[PBE0@PBE] HP3-silicon disulfide: calculated band gap = 4.72 eV
[SCAN] A15 GaNb3: calculated band gap = 0.00 eV; vs observed: band gap = 0 eV (A15, a metal, no gap)
[DFT-PBE] hexagonal gallium phosphide, (11-20) facet, t_film = 3.8 Å: calculated band gap = 2.02 eV; vs observed: GaP (P63mc): band gap = 2.19 eV (nanostructure, film, 10 K, photoluminescence excitation)
[HSE06@PBE] ZrHfS4 (space group C2/m, monoclinic), sheet, 1 layer thick: calculated band gap = 2.15 eV
[BLYP] FeTeS (space group P21/c), (010) surface, 5.9 Å film (remark: doubtful): calculated band gap = 0.19 eV
[HSE06@PBE] Bi2Sb2Te5Se, sheet: calculated band gap = 1.18 eV
[WC] NbLaBa2O6 (space group C2/m, monoclinic), (010) facet, t_film = 9.1 Å: calculated band gap = 2.30 eV
[HSE06@PBE] gallium oxide (Ga2O3) (space group R-3, rhombohedral), (11-20) facet, t_film = 5.1 Å: calculated band gap = 3.66 eV; vs observed: bulk Ga2O3 (β, C2/m): band gap = 4.7 eV (approximate)